DFT results

| Compound | Space group | System | measured | Method | Result |
|---|---|---|---|---|---|
| Mg4Ru2CuAg intermetallic | P4/mmm | periodic 1/1 multilayer | - | HSE12s | second-order elastic constant C33 155.1 GPa; second-order elastic constant C44 71.79 GPa; Poisson's ratio from the Hill-averaged bulk and shear moduli 0.261; longitudinal acoustic velocity (polycrystalline average) 5.305 km s⁻¹; polycrystalline transverse sound velocity 3.017 km s⁻¹; ΘD (elastic) 400.8 K |
| hexagonal close-packed Al | - | - | Al (Fm-3m): longitudinal speed of sound 6320 m/s (acoustic wave velocities); Al (fcc, Fm-3m): Poisson's ratio 0.33, transverse speed of sound 3.116 km/s (resonant ultrasound spectroscopy); Al (phase not stated): Debye temperature 428 K (limit as T approaches 0 K) | GGA-PBEsol | second-order elastic constant C33 123.5 GPa; second-order elastic constant C44 14.77 GPa; Poisson's ratio from the Hill-averaged bulk and shear moduli 0.366; longitudinal acoustic velocity (polycrystalline average) 6.332 km s⁻¹; polycrystalline transverse sound velocity 2.908 km s⁻¹; ΘD (elastic) 384.7 K |
| MgCdY6Al4 | P4/mmm | 1 + 1 superlattice | - | GGA-PBEsol | second-order elastic constant C33 75.56 GPa; second-order elastic constant C44 63.64 GPa; Poisson's ratio from the Hill-averaged bulk and shear moduli 0.274; longitudinal acoustic velocity (polycrystalline average) 4.831 km s⁻¹; polycrystalline transverse sound velocity 2.697 km s⁻¹; ΘD (elastic) 311.4 K |
| Pt2AuZn intermetallic | P4/mmm | - | - | HSE | second-order elastic constant C33 240.3 GPa; second-order elastic constant C44 77.11 GPa; maximum zone-centre vibrational frequency of the computational cell 179.5 cm-1; Poisson's ratio from the Hill-averaged bulk and shear moduli 0.366; longitudinal acoustic velocity (polycrystalline average) 3.910 km s⁻¹; polycrystalline transverse sound velocity 1.795 km s⁻¹ |